MoVC (P3m1, #156), -1% biaxial strain in the (11-20) plane; optB88-vdW; mean density of states in a window of roughly ±0.2 eV centred on EF: 0.489 states/eV per atom; mean carrier speed at the Fermi energy: 4.549 10⁵ m/s
rock-salt lanthanum phosphide (Fm-3m, #225), -1.2% biaxial strain in the (001) plane; PET-OMat-S (machine-learned potential); volume per atom: 27 A^3/atom [experiment: unstrained LaP (Fm-3m): volume = 27.18 Å³/atom (diffraction)]
tantalum pentoxide (Cmmm, #65), +1.6% biaxial strain in the (001) plane; GGA-PBE; volume per atom: 15 A^3/atom [experiment: unstrained Ta2O5 (Pmmm): volume = 12.73 Å³/atom (diffraction)]
tungsten phosphide (F-43m, #216), at 10 GPa; AM05; theoretical E_gap: 0.0 eV [experiment: WP (B31, Pnma) at ambient pressure: band gap = 0 eV (a metal, no gap)]
Sr2PdO3 (Immm), +1% uniaxial strain along [001]; r²SCAN; ΔE vs. the undeformed cell: 1.005 meV atom⁻¹; uniaxial stress (+ tensile, − compressive): 2.244 GPa
SiCO4 (P4/nbm, #125); GGA-PBE; mass per unit volume: 4.153 g cm⁻³; avg. NN distance rNN: 1.526 Å; a-axis length: 4.631 Å; c-axis lattice parameter: 3.881 Å; average nearest-neighbor distance at the 8-coordinate Si site: 1.999 Å
Nb3TiCN3 (P4/mmm, #123), +2% biaxial strain in the (001) plane; r²SCAN; a-axis length: 4.480 Å; c-axis lattice parameter: 4.342 Å; mass per unit volume: 7.253 g cm⁻³; avg. NN distance rNN: 2.171 Å; shortest Nb nearest-neighbour distance: 2.171 Å; distance from niobium to the furthest atom in its first coordination sphere: 2.240 Å
ZnCd2Cl6, 2D sheet, +2.4% biaxial strain in its plane; r²SCAN+D3(BJ); theoretical E_gap: 5.0 eV